Computed values

formula; system; method; remark; computed lowest direct bandgap [eV]; measured
t-Se; under 6 GPa; PBEsol+D3; doubtful: the gap is so narrow that the bands may be crossed or inverted; 0.153; Se (P3221) at ambient pressure: smallest direct gap = 1.95 eV (at an unstated temperature)